Simulation summary

Compound & Symmetry & System & Functional & Result & observed \\
\hline
monoclinic CaIn$_2$I$_4$ & #12 & - & evGW0@r²SCAN & calculated lowest direct bandgap 3.817 eV & - \\
cubic NaNbO$_3$ & #221 & pressurized to 2 GPa & SCAN0 & calculated lowest direct bandgap 4.982 eV & NaNbO3 (Pbcm) at ambient pressure: smallest direct gap = 4.45 eV (295 K, spectroscopic ellipsometry) \\
monoclinic CI$_3$F$_3$Ge & #12 & - & HSE06+D3 & calculated lowest direct bandgap 3.323 eV & - \\
Rb2TaSBr5 & I4mm & on the lattice of Cs2TaSBr5 & EV93 & calculated lowest direct bandgap 2.150 eV & - \\
cubic ZnGa$_2$Se$_4$ & #227 & - & HSE12 & calculated lowest direct bandgap 1.881 eV & ZnGa2Se4 (defective stannite, I-42m): band gap = 2.44 eV (single crystal, 0 K, temperature-dependent optical absorption) \\
Zn2SnGeW2O12 & P-3 & - & GW (G₀W₀@r²SCAN) & calculated lowest direct bandgap 3.987 eV & - \\
triclinic C$_4$H$_5$IN$_2$O & #2 & pressurized to 2 GPa & HSE06+D3(BJ) & calculated lowest direct bandgap 4.700 eV; m$_h$* (harmonic average over directions) 2.275 mₑ & - \\
C6H4BrNO & P21/c & at 4 GPa & r²SCAN+D3(BJ)-ATM & calculated lowest direct bandgap 2.767 eV & - \\
cubic Bi$_2$Pb$_2$O$_7$ & #227 & - & r²SCANh & calculated lowest direct bandgap 3.121 eV & - \\
orthorhombic ordered MgTe$_{0.2}$Se$_{0.8}$ & #71 & ε$_{biax}$ = +1% in the (100) plane & PBEsol & calculated lowest direct bandgap 0.807 eV & - \\
trigonal RhSeBr & #156 & in the RhTeBr lattice & r²SCAN+rVV10 & calculated lowest direct bandgap 1.291 eV & - \\
monoclinic BaSeP$_2$O$_8$ & #12 & ε$_{biax}$ = -3% in the (001) plane & DD-r²SCANH & calculated lowest direct bandgap 5.322 eV & - \\